## theta-Al2O3 (space group C2/m)
a calculation of effective masses (r²SCAN on HSE06's structure, without spin-orbit coupling) results
mean hole mass: 3.25 mₑ
density-of-states mass of the electrons: 0.40 mₑ
electron mass in the lightest direction: 0.39 mₑ
electron mass in the heaviest direction: 0.41 mₑ
electrons' distance to the next band at their edge: 2.78 eV
density-of-states mass of the holes: 4.22 mₑ

## Na3AlF6 (space group R-3), no spin
r²SCAN+rVV10 results
volume: 12.3 Å³ per atom
measured: Na3AlF6 (P21/c): volume 11.79 Å³/atom (295 K, diffraction)

## Li2YCu2Si2 (space group R-3m), pair: Cu Li
a learned potential results
cost of the cheapest exchange of two atoms by a learned potential: 0.65 eV
height of the lowest other order in a small cell by a learned potential: 61 meV per atom

## SrRuN (space group P4₂/mmc)
r²SCAN+rVV10 results
remark: the magnetic order is undecided
net magnetic moment: 0.00 μB per atom

## LaRhIn (space group P-62m)
anisotropic Eliashberg theory in r²SCAN results
superconducting temperature by anisotropic Eliashberg theory in r2SCAN: 3.4 K

## InTaS₂ (space group P-6m2)
r²SCAN+rVV10 results
share of sunlight that a flat surface absorbs: 52 %
plasmonic quality −ε1/ε2 at 633 nm: 0.00
reflectance at 633 nm: 37 %

## Mg₂NbN₃ (space group Cc)
r²SCAN+rVV10 results
computed band gap: 1.77 eV

## NZP-type CsZr₂(PO₄)₃
r²SCAN+rVV10 results
net magnetic moment: 0.00 μB per atom